First-principles data

- CeV₂O₅ (Cmcm): r2SCAN+U occupation n_5d per Ce atom 1.1, occupied Ce 5d band center relative to the valence band maximum -5.27 eV, occupation n_4f per Ce atom 1.2, occupied Ce 4f band center relative to the valence band maximum -0.46 eV, occupation n_3d per V atom 3.0, occupied V 3d band center relative to the valence band maximum -3.64 eV
- Sb₂S₃ (C2/m): r2SCAN+rVV10 rigidity modulus 7.5 GPa, Young modulus 19.2 GPa, ν 0.28, crystal density 3.90 g/cm³, bulk modulus under hydrostatic loading 6.6 GPa, Ranganathan–Ostoja-Starzewski anisotropy index 17; vs observed: Sb2S3 (Pnma): bulk modulus = 26.9 GPa (pressure-volume equation of state); Sb2S3 (stibnite, Pnma): density = 4.57 g/cm³ (298 K)
- Bi2Te3 (R3m): r2SCAN shifted to the HSE06 gap + spin-orbit coupling theoretical offset of the absorption onset above the band gap 0.05 eV, photon energy at which the direct absorption coefficient reaches 10 μm⁻¹ 1.00 eV, optical absorption coefficient for vertical transitions at a wavelength of 589 nm 81 per μm, photovoltaic efficiency limit of a 0.5 μm film from direct optical transitions 6.9 %
- Zr₂TaB₆ (P6/mmm): r2SCAN (remark: metallic, and in good metals electrons carry most of the heat) electronic thermal conductivity at 300 K from the Wiedemann–Franz law (PBEsol) 130 W/(m·K), Pugh's ratio B/G 1.17, longitudinal sound velocity 8.41 km s⁻¹, sound velocity vT (shear mode) 5.32 km s⁻¹, average elastic wave velocity vm 5.85 km s⁻¹, Debye temperature 812 K, minimum lattice thermal conductivity 2.3 W/(m·K)